crystal, symmetry, case, method, remark, highest phonon wavenumber at q = 0 (without LO–TO splitting) [cm^-1], experiment
ZnGa2Se4, #111, -, LDA, without LO-TO splitting, 274, "ZnGa2Se4 (alloy, I-42m): highest zone-centre phonon 260.4 cm⁻¹ (room-temperature Raman)"
Ta2W2Ru, #12, -, HSE06, without LO-TO splitting, 206, -
TaRu5, #65, -, PBEsol, without LO-TO splitting, 240, -
MgCd3Zn2Se6, P3m1, +2.4% biaxial strain in the (11-20) plane, r2SCAN, without LO-TO splitting, 300, -
LaYGaZn, F-43m, -, PET-OMAD-S (machine-learned potential), without LO-TO splitting, 142, -
BaCaAg2As2, P-3m1, -, r2SCAN, without LO-TO splitting, 199, -
Ti2Rh, I4/mmm, -3.6% biaxial strain in the (001) plane, PET-OMAD-S (machine-learned potential), without LO-TO splitting, 342, -
Ca3N2, #164, +2.4% biaxial strain in the (10-10) plane, PBEsol, without LO-TO splitting, 420, -
B7N5P2, #119, -, r2SCAN, without LO-TO splitting, 1134, -
GeHfO4, P21/c, -, PET-OMAD-S+D3(BJ) (machine-learned potential), without LO-TO splitting, 800, -
FeIr2Rh, #119, at 2 GPa, PET-OMat-S (machine-learned potential), without LO-TO splitting, 223, -
CoCu3, #166, -, EAM (force field), without LO-TO splitting, 290, -
Zn2Hg2Se3Te, #156, -, PBEsol, without LO-TO splitting, 220, -
OF2, I41/amd, at 0.5 GPa, rVV10, without LO-TO splitting, 920, -
ordered Sn0.125Ge0.125Si0.75, #25, -, PBEsol, without LO-TO splitting, 477, -
BaSrWMoO8, #82, -, BEEF-vdW, without LO-TO splitting, 900, -